Calculated properties

crystal  symmetry  system  theory  remark  result  experiment
Y₂Fe₂Pd  I4/mmm  -  a learned potential, on a structure that the potential relaxed and DFT didn't  -  MLIP-relaxed volume (no DFT relaxation) 19.66 Å^3/atom; formation energy from a machine-learning potential on its own relaxed structure without DFT relaxation -0.128 eV atom⁻¹; energy relative to competing phases from a machine-learning potential, on a geometry optimized with the potential but not with DFT 274 meV/atom  -
Ti₂NbCr₃Si₃  Amm2  -  r²SCAN  -  magnetic moment per atom 0.58 μB/atom  -
ScWP2  P-1  -  r2SCAN+rVV10  -  ΔEf -0.87 eV atom⁻¹  -
BaCr2RuO6  C2/m  -  PET-OMat, harmonic, on a structure that the potential relaxed and DFT didn't  -  MLIP-predicted lowest ω_opt(Γ) (< 0 if imaginary) 78 1/cm; MLIP highest zone-center phonon frequency without the non-analytical correction 599 1/cm; phonon ω_min over cell-doubling q (ML potential, < 0 if imaginary) 48 1/cm; wavenumber of the largest imaginary mode from a machine-learned force field (written as negative, 0 if absent) 0 1/cm; highest phonon frequency from a machine-learned interatomic potential 651 1/cm; average phonon frequency from a machine-learning interatomic potential 331 1/cm  -
Tl₄SnS₄ (10-2)  P2/m  -  r2SCAN+rVV10  -  surface energy σ 0.22 J m-2  -
Zr₂AlSb₂  P-4c2  -  r2SCAN+rVV10  -  D_calc 6.04 g/cc; energy above the convex hull of competing phases 585 meV/atom; cohesive energy of the solid 4.40 eV atom⁻¹; DOS(EF) 0.67 per eV per atom  -
TaOs₈C  Cmcm  -  r²SCAN  -  ΔEf -0.02 eV atom⁻¹  -
Sn₂Se₃  Pnma  -  r2SCAN+rVV10  -  shear modulus G 15 GPa; Young's modulus E 39 GPa  -
InAlNbSe₅  C2/m  -  r2SCAN+rVV10  -  mean atomic volume 24.3 Å^3/atom  -
V₂PdAu₂  C2/m  -  r²SCAN  -  shear modulus G 67 GPa; Young's modulus E 174 GPa  -
MgZn₂GaN₃  R3m  -  r²SCAN  -  incompressibility 150 GPa  -
Yb₂MoN₄  P2₁2₁2  -  r²SCAN  -  largest atomic magnetic moment 0.84 μ_B; μ0M 0.00 T; energy by which FM order is favored over the best competing order -7 meV per magnetic atom  -
NiAs₂O₄  P4₂/mbc  -  r2SCAN+U  -  magnetic moment per atom 0.00 μB/atom  -
NbV₃Cr₄Al₄  P-3m1  -  r²SCAN  the magnetic order is undecided  largest atomic magnetic moment 3.14 μ_B; μ0M 0.26 T; absolute spin polarisation at the Fermi level 81 %  -
SnO₂  I4/m  -  r²SCAN  -  mean atomic volume 15.1 Å^3/atom  SnO2 (P42/mnm): volume = 11.97 Å³/atom (diffraction)
HPC-Bi₂O₃  -  compare: structure  RPBE  -  V_RPBE 16.67 Å^3/atom; RPBE enthalpy of formation ΔHf at 0 K -0.982 eV atom⁻¹  Bi2O3 (P-421c): volume = 16.91 Å³/atom (diffraction); Bi2O3 (P21/c): formation enthalpy = -573.9 kJ/mol